## fluorite TiO2 in Fm-3m
SevenNet-0 (machine-learned potential) results
mean atomic volume: 9.3 Å³/atom
experiment: TiO2 (P42/mnm): volume = 10.41 Å³/atom (diffraction)

## Ba2TiSnO6 in P4mm, +1% biaxial strain in the (001) plane
PET-MAD-S 1.6 (machine-learned potential) results
mean atomic volume: 13.7 Å³/atom

## orthorhombic ordered Ga$_{0.2}$Al$_{0.8}$P in Imm2, at a pressure of 0.5 GPa
GFN1-xTB (tight binding) results
mean atomic volume: 21.5 Å³/atom

## C14 YMg$_{2}$ in P6$_{3}$/mmc
GGA-PBEsol results
mean atomic volume: 25.3 Å³/atom
experiment: volume = 25.65 Å³/atom (diffraction)

## WS2 in P63/mmc, +1.2% biaxial strain in the (0001) plane
r2SCAN+D3(BJ)-ATM results
mean atomic volume: 18.6 Å³/atom
experiment: unstrained WS2 (P63/mmc): volume = 17.68 Å³/atom (diffraction)

## trigonal Hg$_{3}$In$_{2}$S$_{6}$ in P3m1
rev-vdW-DF2 results
mean atomic volume: 25.4 Å³/atom

## tetragonal Sn$_{3}$Si$_{2}$C in I$\bar{4}$m2
r²SCAN results
mean atomic volume: 23.2 Å³/atom

## orthorhombic ordered W$_{0.5}$Mo$_{0.5}$S$_{2}$ in Pmn2$_{1}$
LDA results
mean atomic volume: 17.1 Å³/atom

## SiGe in Cm, +1% biaxial strain in the (001) plane
CHGNet 0.3.0 (machine-learned potential) results
mean atomic volume: 22.2 Å³/atom

## tetragonal LaPd$_{2}$Ge$_{2}$ in I4/mmm
GGA-PBEsol results
mean atomic volume: 19.0 Å³/atom

## 3R-MoSSe in R3m
optB88-vdW results
mean atomic volume: 19.9 Å³/atom

## trigonal MoVC$_{2}$ in P$\bar{3}$m1
LAK results
mean atomic volume: 10.2 Å³/atom

## monoclinic ordered Hf$_{0.5}$Zr$_{0.5}$Si$_{0.5}$Ge$_{0.5}$ in Pm, (001) in-plane biaxial strain of -2%
r²SCAN results
mean atomic volume: 17.4 Å³/atom

## tetragonal Cr$_{2}$ZrCN$_{2}$ in I4mm, (001) in-plane biaxial strain of -2.4%
PET-OMat-S (machine-learned potential) results
mean atomic volume: 10.0 Å³/atom

## monoclinic molybdenum diphosphide in C2/m, uniaxial [010] strain of -1%
LDA results
mean atomic volume: 14.1 Å³/atom

## Ba4FeNiO8 in Pc
GGA-PBE results
mean atomic volume: 17.1 Å³/atom

## CaCuSnO4 in I4mm, at 1.5 GPa
MACE-MPA-0 (machine-learned potential) results
mean atomic volume: 12.0 Å³/atom

## CrTeO6 in P4/mbm
GGA-PBEsol results
mean atomic volume: 12.2 Å³/atom

## CsRbOs4O12 in I-4m2, -2% biaxial strain in the (001) plane
GGA-PBEsol results
mean atomic volume: 14.0 Å³/atom

## trigonal ordered ScIn$_{0.5}$Ga$_{0.5}$O$_{3}$ in P$\bar{3}$m1
GGA-PBEsol results
mean atomic volume: 12.1 Å³/atom

## tetragonal tin disulfide in I$\bar{4}$2d
r²SCAN results
mean atomic volume: 28.8 Å³/atom

## orthorhombic AgCuCd in Imma, uniaxial [001] strain of -1.5%
GGA-PBEsol results
mean atomic volume: 16.4 Å³/atom

## tetragonal NbCu in P4/nmm
PET-MAD-S 1.6 (machine-learned potential) results
mean atomic volume: 15.2 Å³/atom

## open-framework Si (Si24) in Cmcm
GFN1-xTB (tight binding) results
mean atomic volume: 23.7 Å³/atom
experiment: Si (Fd-3m): volume = 20.02 Å³/atom (300 K, diffraction)

## hexagonal SnReS$_{4}$ in P$\bar{6}$m2
r2SCAN+D3(BJ) results
mean atomic volume: 20.2 Å³/atom

## monoclinic ordered Sc$_{0.25}$In$_{0.5}$Al$_{0.25}$N in C2
r2SCAN+D3(BJ)-ATM results
mean atomic volume: 11.2 Å³/atom

## Pt4GeSi3 in Pm, -0.8% uniaxial strain along [010]
CHGNet 0.3.0 (machine-learned potential) results
remark: doubtful: it relaxed to a cell whose proportions differ from the given one's by over 8%
mean atomic volume: 16.3 Å³/atom

## TiMnO$_{3}$-I
GGA-PBEsol results
remark: not the ground state
mean atomic volume: 10.5 Å³/atom
experiment: volume = 10.89 Å³/atom (diffraction)

## tetragonal Ga$_{3}$P$_{2}$As in P$\bar{4}$m2, uniaxial [100] strain of +0.75%
GGA-PBEsol results
mean atomic volume: 21.0 Å³/atom

## tetragonal ordered MnCd$_{0.5}$Zn$_{0.5}$O$_{2}$ in P4/mmm
SevenNet-l3i5 (machine-learned potential) results
remark: not the ground state
mean atomic volume: 11.8 Å³/atom

## tetragonal LaYGa$_{2}$O$_{6}$ in P4/mmm
RPBE results
mean atomic volume: 12.0 Å³/atom

## SiSn in Pm-3m
PET-OMat-S (machine-learned potential) results
mean atomic volume: 21.5 Å³/atom